First-principles data

* rhombohedral CaAuAlGe (R3m): DFT (r2SCAN) DOS within ~0.4 eV of EF 0.264 states/eV per atom
* tetragonal Ta5W (P4/mmm), (110) facet, film 4.6 angstroms in thickness: DFT (r2SCAN) work function φ 4.7 eV
* tetragonal Pd7ZnSb2As2 (I4/mmm), (001) facet, film 14.9 angstroms in thickness: DFT (PBEsol) work function φ 4.7 eV
* monoclinic arsenic(V) sulfide (C2/c), point defect Se_{S} (site 2 of 3), 1/20 substitution: rMS-RPBEl (remark: doubtful: it includes the strain energy of another functional's geometry) ΔE_sub -0.1 eV
* monoclinic HfNbS2Te2 (P2/m): DFT (r2SCAN) (remark: doubtful: it includes the strain energy of another functional's geometry) formation energy from the elements -1.1 eV/atom
* HfTa2SnSe8 (P2/m), sheet, 2 layers: rVV10 work function φ 5.4 eV
* rhombohedral diindium tritelluride (R-3c): PET-OMAD-S (machine-learned potential) volume per atom 32 Å³ per atom [experiment: In2Te3 (F-43m): volume = 35.18 Å³/atom (diffraction)]
* rhombohedral Co2PdNi4 (R3m), (11-20) facet, film 5.0 angstroms in thickness: DFT (PBEsol) mean nearest-neighbour (NN) spacing 2.370 angstrom, film thickness measured between the outermost atomic centers 4.239 angstrom, minimum nearest-neighbour distance 2.315 angstrom
* orthorhombic K3F2Br (Immm), point defect S_{Br}, 1/5 substitution: DFT (PBEsol) net magnetic moment of the simulation cell (spin only) 1 μ_B, largest single-site spin moment (m_max) 0.859 μ_B
* monoclinic Sn3Si3N8 (C2): hybrid DFT (HSE06) calculated maximum gap around the Fermi energy 2.669 eV, calculated electronic gap between occupied and empty levels 2.669 eV
* monoclinic Sn3Ge3Se4Te2 (Cm): DFT (r2SCAN) a-axis length 18.45 angstrom, lattice constant b 4.165 angstrom, length of lattice vector c 8.759 angstrom
* Mg4CuZn (I422), (100) surface, 6.5 Å film: r²SCAN+D3(BJ) (remark: doubtful) DOS within ~0.2 eV of EF 0.398 states/eV per atom
* rhombohedral La2IrAg (R-3m): DFT (PBEsol) average Fermi velocity 4.146 10⁵ m/s, Voigt–Reuss–Hill shear modulus 21.12 GPa, E_Hill 56.25 GPa, C11 91.07 GPa, C12 40.96 GPa, C13 45.04 GPa
* Ba4Hg2AsP3 (Cm): M06-SX (remark: doubtful: it includes the strain energy of another functional's geometry) ΔH_mix relative to Ba2HgAs2 (Cmc21) and Ba2HgP2 (Cmc21) -1.054 meV per atom
* orthorhombic VBr2I (Cmcm): HSE06+D3(BJ) DOS within ~0.4 eV of EF 0.005 states/eV per atom, largest single-site spin moment (m_max) 1.945 μ_B
* monoclinic Si5CGe4 (Cm), (010) facet, film 3.7 angstroms in thickness: PET-MAD-S 1.6 (machine-learned potential) surface energy per unit area 1.0 J/m^2
* cubic Mg6TiO8 (Fm-3m), neutral point defect H_{i}, 30-atom supercell, referenced to the pure elements: DFT (r2SCAN) energy of formation 1.7 eV
* trigonal MgZn3Se2Te2 (P3m1), point defect Fe_{Zn} (next to 1 Se and 3 Te), 1/12 substitution: DFT (PBEsol) net magnetic moment of the simulation cell (spin only) 4 μ_B, largest single-site spin moment (m_max) 3.139 μ_B
* triclinic Y4Zr3O12 (P-1), Zr-site vanadium (site 2 of 2), 1/6 substitution: DFT (PBEsol) net magnetic moment of the simulation cell (spin only) 1 μ_B, largest single-site spin moment (m_max) 0.788 μ_B
* NdAgSn (P63mc), (11-20) surface, 4.7 Å film: DFT (PBEsol) work function φ 3.7 eV
* monoclinic Ta2WMo6 (C2/m), (001) facet, film 9.8 angstroms in thickness: DFT (PBEsol) DOS within ~0.2 eV of EF 0.791 states/eV per atom
* A15 Cr3Rh, point defect Ni_{Cr}, 1/24 substitution: DFT (PBEsol) DOS within ~0.4 eV of EF 1.333 states/eV per atom
* orthorhombic RaPdO2 (Cmcm), neutral point defect V_{O}, 32-atom supercell, referenced to the pure elements: optPBE-vdW energy of formation 2.7 eV
* NaCuZrTe3 (Pnma): hybrid DFT (HSE06) volume per atom 28 Å³ per atom